Computed values

Task: estimate the HSE06 result for tetragonal Ga2 Se1 Si1 [I-42d] (-1% biaxial strain in the (100) plane).
Answer: theoretical lowest direct bandgap 1.882 eV

Q: What does DSH give for monoclinic Br4 Cs1 K2 Rb1 [P2/m] (on the lattice of CsRbK2Cl4)?
A: The theoretical lowest direct bandgap is 7.790 eV.

Experiment gives unstrained Ba2CdTeO6 (I4/m) a band gap of 3.3 eV (powder, diffuse reflectance).
Task: estimate the DD-RSH-CAM result for Ba2CdTeO6 [R-3] (+2.4% biaxial strain in the (0001) plane).
Answer: theoretical lowest direct bandgap 4.056 eV

Q: What does PBE0 give for tetragonal B1 Ca1 N2 Na1 [I-4m2]?
A: The theoretical lowest direct bandgap is 3.983 eV.

Q: What does HSE06 give for tetragonal Cs2 Mg1 Pb1 Se4 [I-42m] (on the lattice of Cs2MgPbTe4)?
A: The theoretical lowest direct bandgap is 1.884 eV.

Task: estimate the r²SCAN result for Ti2CN4 [P-3m1].
Answer: theoretical lowest direct bandgap 1.741 eV

Task: estimate the r²SCAN result for trigonal Al1 Ga2 Sb3 [P3m1].
Answer: theoretical lowest direct bandgap 0.612 eV

In experiments on Al2S3 (P61), the band gap is 4.1 eV.
Q: What does GW (G0W0 from r2SCAN) give for orthorhombic aluminium sulphide [Pbcn]?
A: The theoretical lowest direct bandgap is 4.114 eV.